Simulation summary

Crystal, Space group, System, Method, Remark, Result, observed
Sn4Pb, I4/m, -, HSE06, -, elastic constant C11 66.53 GPa; elastic constant C12 33.52 GPa; elastic constant C13 53.25 GPa; elastic constant C33 43.11 GPa; elastic constant C44 23.01 GPa, -
CdN6, C2, at 15 GPa, PBEsol, -, volume 10.3 Å³ per atom, -
SnClBr₃, "Cc, #9", lattice fixed to that of PtClBr₃, r²SCAN+D3(BJ), without LO-TO splitting, top optical phonon 353 cm⁻¹, -
GaSnAgF₆, "P3, #143", -, RS-DDH, -, calculated smallest direct gap 6.591 eV, -
WCo2Ni, P4/mmm, -, r2SCAN, -, energy of formation 0.12 eV per atom, -
α-GeS, -, "+1.6% strain along the [001] axis, no transverse cell relaxation", LDA, doubtful: it relaxed to a cell whose proportions differ from the given one's by over 8%, "energy relative to the unstrained cell 0.766 meV/atom; uniaxial stress, positive in tension 0.823 GPa", -
SnLa₂SrO₆, "R3̄, #148", under uniaxial strain of -3% in the [112̄0] direction, r2SCAN, -, volume 15.5 Å³ per atom, -
Y₄O₄IBr₃, "Cm, #8", -, rVV10, -, mean electron mass 1.27 electron masses, -
InKS, "Cmcm, #63", -, PBEsol, -, lowest optical phonon at the zone centre (negative if imaginary) 49.45 cm⁻¹, -
W₄C₂SiGe, "P6̄m2, #187", -, r2SCAN, -, volume 13.1 Å³ per atom, -
WCdN₂, "P6₃mc, #186", -, PET-OMat-S (machine-learned potential), without LO-TO splitting, top optical phonon 694 cm⁻¹, -
SnNi, "P6₃/mmc, #194", lattice fixed to that of PtSn, SOGGA, -, lowest optical phonon at the zone centre (negative if imaginary) 89.88 cm⁻¹, -
Ga₂La, "Fd3̄m, #227", -, PBEsol, -, volume 20.9 Å³ per atom, Ga2La (P6/mmm): volume = 23.79 Å³/atom (diffraction)
Cr₂TiSiC₄, "P3m1, #156", -, r2SCAN, doubtful; without LO-TO splitting, top optical phonon 753 cm⁻¹, -
Cs2K2CdP2, R-3m, -, PET-MAD-S 1.6 (machine-learned potential), -, bulk modulus 17 GPa, -
In₄CdP₄Se, "R3m, #160", -, PBEsol, -, volume 25.9 Å³ per atom, -
Hg2Zn3S3Se2, R3m, -, PBEsol, -, lowest optical phonon at the zone centre (negative if imaginary) 18.81 cm⁻¹, -
Si₂Ge₃C, "Imm2, #44", applied [010]–[100] shear of +0.75%, TPSS, -, density of states within about 0.2 eV of the Fermi level 0.039 states/eV per atom, -
Zn₂Be₂SeS₃, "Cm, #8", -, PBEsol, doubtful, mean electron mass 0.40 electron masses, -
InAg₃, "I4/mmm, #139", -, HSE06, -, density of states within about 0.2 eV of the Fermi level 0.255 states/eV per atom; mean Fermi velocity 14.57 10⁵ m/s, -
NaSbSe₂, "R3̄m, #166", -, mBEEF, -, volume 25.6 Å³ per atom, -
InRu₃Ti₄, "P4/mmm, #123", -, r2SCAN, -, energy of formation -0.57 eV per atom, -
ZrHf₃N₂S₂, "P3m1, #156", lattice fixed to that of Hf₃ZrC₂S₂, r2SCAN, -, density of states within about 0.2 eV of the Fermi level 0.405 states/eV per atom, -
Al₂ZnCuAu₂Hf₂, "P4̄m2, #115", -, GAM, -, density of states within about 0.2 eV of the Fermi level 0.382 states/eV per atom, -
PbSnGe₂CSi₃, "Pm, #6", -, PBEsol, -, mean distance from Ge to its 4 nearest neighbours 2.506 Å; mean distance from C to its 4 nearest neighbours 2.126 Å, -
cubic perovskite FeCaO₃, -, lattice fixed to that of SrFeO₃, LDA, -, density of states within about 0.2 eV of the Fermi level 0.240 states/eV per atom; spin polarisation near the Fermi level -33.86 %; largest spin moment on one atom 2.675 μB, "FeCaO3 (Pnma): ordered moment = 3.5 μB (for Fe, the larger of two Fe moments, in a spiral model, at 15 K, by neutron diffraction, on a powder)"
TiSrSb, "I4/mmm, #139", -, PBEsol+DMFT, -, largest lasting moment of a d shell in the paramagnet 0.903 μB; largest instantaneous moment of a d shell 1.863 μB; mass enhancement of the quasiparticles 1.875, -
MoPt2-type Pt₂V, -, -, SG4, without LO-TO splitting, top optical phonon 238 cm⁻¹, -
CdSe, "R3m, #160", -, r2SCAN, without LO-TO splitting, top optical phonon 198 cm⁻¹, -
AgPN₂, "I4̄2d, #122", pressure: 4 GPa, HSE06, -, calculated band gap 3.49 eV, -
RhCo₃, "Pm3̄m, #221", lattice fixed to that of Ir₃Rh, PBEsol, -, density of states within about 0.2 eV of the Fermi level 1.414 states/eV per atom; mean Fermi velocity 2.843 10⁵ m/s; spin polarisation near the Fermi level -67.40 %; largest spin moment on one atom 2.003 μB, -
AlCu₂Sc, "Fm3̄m, #225", -, PBEsol, -, "density of states within about 0.2 eV of the Fermi level 0.397 states/eV per atom; mean Fermi velocity 5.653 10⁵ m/s; Drude plasma energy (mean over directions) 5.093 eV; resistivity times mean free path, ρλ (mean over directions) 12.11 10⁻¹⁶ Ω m²", -